Mo₅Ta₃ (Cmmm) was studied in GAM, where its formation energy equals -0.15 eV/atom.
magnesium orthosilicate (Mg₂SiO₄) (I-42d) (3 GPa) was studied in DFT-r2SCAN, where its volume equals 10.6 Å³/atom. In experiments on Mg2SiO4 (Pnma) at ambient pressure, the volume is 10.33 Å³/atom (298 K, diffraction).
Within DFT-PBEsol, LaScO3 (R3c) (remark: without LO-TO splitting) is found to have a highest zone-center phonon frequency of 679 cm-1.
Within r2SCAN+D3(BJ)+SOC, 1T-vanadium ditelluride (-4.5% (0001) biaxial strain) is found to have a net magnetic moment of 0.47 μB/atom.
RhRbCs₂F₆ (R-3) was studied in vdW-DF, where its formation energy equals -2.80 eV/atom.
BaTl2Te4 (Cccm) was studied in DFT (LDA), where its calculated band gap equals 0.19 eV.
HgCd₂Mg₂Se₅ (Imm2) was studied in DFT-HSE06, where its calculated smallest direct gap equals 1.904 eV.
Within BEEF-vdW, CaSrCs₂Cl₆ (Fm-3m) (remark: without LO-TO splitting) is found to have a highest zone-center phonon frequency of 250 cm-1.
AlRuTa₂ (Immm) (at the lattice parameters of Mo₂RuAl) was studied in MS0, where its density of states within about 0.2 eV of the Fermi level equals 0.598 states/eV per atom and its mean Fermi velocity equals 4.350 10⁵ m/s.
ordered GaP₀.₈Sb₀.₂ (Imm2) (under biaxial strain of +1% in the (100) plane, other dimensions fixed) was studied in PET-MAD-S 1.6 (machine-learned potential), where its lowest optical phonon at the zone centre (negative if imaginary) equals 63.89 cm⁻¹.
Within DFT-r2SCAN, ordered GaP₀.₂₅Sb₀.₇₅ (Cm) (under biaxial strain of -2.4% in the (001) plane, other dimensions fixed) is found to have a lowest optical phonon at the zone centre (negative if imaginary) of 36.70 cm⁻¹.
niobium(V) oxide (Nb₂O₅) (Pmmn) was studied in HSE06+D3(BJ), where its calculated band gap equals 3.81 eV. In the lab, Nb2O5 (phase not stated) shows a band gap of 3.4 eV (n-type).
Within DFT-HSE06, SrCu2In2 (I4/mmm) is found to have a volume of 22.7 Å³/atom.
Within DFT-r2SCAN, CuV2O6 (P-1) (-0.5% uniaxial strain along [001]) is found to have a lowest optical phonon at the zone centre (negative if imaginary) of 104.0 cm⁻¹.
Within DFT-HSE06, AuV₄C₂P (P-6m2) (at the lattice parameters of Ta₄AuC₂P) is found to have a calculated band gap of 0.00 eV.
CuRbTe (P-6m2) was studied in DFT-HSE06, where its calculated smallest direct gap equals 1.581 eV.